Computed values

* hexagonal perovskite Ba₅Ta₄O₁₅: rev-vdW-DF2 lattice constant a 5.801 Å, lattice constant c 11.831 Å [measured: a = 5.776, c = 11.82 Å (5H)]
* Ni2Si [Pnma]: DFT-PBE energy of formation -0.55 eV per atom [measured: formation enthalpy -34.1 kcal/mol (orthorhombic, 298 K)]
* InVO4 [Cmcm]: vdW-DF-cx energy of formation -2.12 eV per atom
* K2Te [Fm-3m]: PBE+D3 energy of formation -1.02 eV per atom
* antifluorite Rb₂O: vdW-DF3-opt2 energy of formation -1.10 eV per atom [measured: formation enthalpy -330 kJ/mol (antifluorite, 298 K)]
* Ca₃Al₂Si₃O₁₂ [Ia3̄d, no. 230]: PBE+D3 longitudinal speed of sound 9.09 km/s, transverse speed of sound 5.33 km/s, Debye temperature 804 K [measured: longitudinal speed of sound 9.31 km/s (grossular, 298 K, Voigt-Reuss-Hill average), transverse speed of sound 5.43 km/s (grossular, 298 K, Voigt-Reuss-Hill average), Debye temperature 819 K (298 K, from elastic constants)]
* Cu₂MnIn [Fm3̄m, no. 225]: MACE-MPA-0 (a learned potential that was trained on PBE), at its own relaxed structure and not DFT's energy of formation 0.07 eV per atom
* 2-MnP₄, single point on the r2SCAN geometry: PBEsol+DMFT at 600 K with a fixed double counting, paramagnetic theoretical band gap 0.20 eV [measured: MnP4 (monoclinic 8-layer (8L), C2/c): band gap 0.28 eV (single crystal, thermal gap, twice the resistivity activation energy, resistivity vs temperature)]
* B2 NiAl: revTPSS elastic constant C33 229 GPa, elastic constant C44 133 GPa, elastic constant C66 133 GPa [measured: C44 116.8 GPa (single crystal)]
* rock-salt NaI: SCAN volume 33.3 Å³ per atom [measured: volume 33.90 Å³/atom (diffraction)]
* antifluorite Be₂B: r2SCAN+D4 energy of formation 0.04 eV per atom [measured: formation enthalpy -16.7 kcal/mol (298 K)]
* EuO [Fm-3m]: optB86b-vdW isotropic shear modulus 67.9 GPa, isotropic Young's modulus 168 GPa, isotropic Poisson's ratio 0.241, elastic constant C11 230 GPa, elastic constant C12 47.4 GPa, elastic constant C13 47.4 GPa [measured: C11 192 GPa (78 K), C12 42 GPa (ultrasonic velocity)]